Computed values

| Compound | Space group | Case | Method | Remark | Result | experimental value |
|---|---|---|---|---|---|---|
| Nb2NSe2 | No. 186 | - | r2SCAN+rVV10 | - | V/N 17 Å^3/atom | - |
| beta-strontium monouranate | - | - | DFT (r2SCAN) | - | total magnetic moment per atom 0.0 μ_B/atom | - |
| arsenious sulfide | No. 166 | - | vdW-DF-cx | - | ΔE_f -0.1 eV/atom | As2S3 (P21/c): formation enthalpy -92 kJ/mol (with the value derived for the crystal, at 298 K, by fluorine combustion calorimetry) |
| GaZr2O4(AsO4) | I-4 | - | DFT (r2SCAN) | - | density ρ 5.96 g cm⁻³; signed distance to the hull of all other phases (positive above) 3 meV atom⁻¹; energy of cohesion 6.02 eV/atom | - |
| CsZr6Se8 | Pmm2 | (010) surface | DFT (r2SCAN) | - | surface energy γ 0.2 J/m^2 | - |
| MgZnBeTe3 | No. 9 | Li_Be | the study of a defect (r2SCAN+rVV10, against HSE06's band edges, with one trapped carrier's self-interaction removed) | - | defect formation energy at mid-gap under the most favorable growth conditions -0.21 eV | - |
| CsSiTe2 | No. 12 | - | DFT (r2SCAN) | - | total magnetic moment per atom 0.0 μ_B/atom | - |
| LiCa3ErO5 | C2 | - | r2SCANh | 4f levels left out | calculated band gap E_g 5.2 eV | - |
| Ba2MgCrO6 | No. 225 | - | r2SCAN+U | - | G 82 GPa; modulus of elasticity in tension 206 GPa | - |
| AgSbO3 | F-43m | - | hybrid DFT (HSE06) | - | calculated minimum direct band gap 1.99 eV; calculated electronic band gap E_g with SOC included 1.87 eV | AgSbO3 (Fd-3m): optical gap 2.3 eV (at room temperature, by spectroscopic ellipsometry, on a polished pressed pellet); AgSbO3 (phase not stated): band gap 2.3 eV |
| (10-1) NaAgGaAlO4 surface | No. 7 | - | DFT (r2SCAN) | - | surface energy γ 1.2 J/m^2 | - |
| wurtzite-derived zinc antimony nitride | - | - | DFT (r2SCAN) | - | ΔE_f 0.0 eV/atom | - |
| (111) Cs4KVWO4F8 surface | No. 25 | - | DFT (r2SCAN) | - | surface energy γ 0.2 J/m^2 | - |
| (001) sodium orthotitanate surface | No. 63 | - | DFT (r2SCAN) | - | surface energy γ 0.7 J/m^2 | - |
| Cs2TlBiS3 | P-1 | - | r2SCAN+rVV10 | - | calculated band gap E_g 2.2 eV | - |
| NbCr2C2 | No. 63 | - | DFT (r2SCAN) | - | total magnetic moment per atom 0.0 μ_B/atom | - |
| CsTiTa2S6 | No. 193 | - | DFT (r2SCAN) | - | total magnetic moment per atom 0.0 μ_B/atom | - |
| Ni7Ga2O10 | P-1 | - | hybrid DFT (HSE06) | - | max. atomic moment 1.69 μB; magnetisation μ_0M 0.13 T; magnetic energy difference ΔE = E_other − E_FM (lowest-energy other order) -68 meV per magnetic atom | - |
| LiBTeO5 | P-1 | - | DD-RSH-CAM with spin-orbit coupling | - | calculated DD-RSH-CAM E_g(min. direct) − E_g(fundamental) 0.00 eV | - |
| Mo17SiS36 | P-6m2 | - | HSE06+D3 | - | ΔE_f -0.9 eV/atom | - |
| Li4Bi3SbSe8 | No. 166 | - | DD-r2SCANH with spin-orbit coupling | - | calculated band gap E_g 1.5 eV | - |
| KYPt4 | R-3m | - | DFT (PBEsol) | - | specific surface energy of the easiest face in its most favourable termination 0.45 J/m^2; electron work function for the energetically most favorable surface orientation and termination 1.55 eV | - |
| (310) Li8Al surface | No. 139 | - | DFT (r2SCAN) | - | electron work function 2.9 eV | - |
| (112) L10 PdZn surface | - | - | DFT (r2SCAN) | - | electron work function 4.5 eV | - |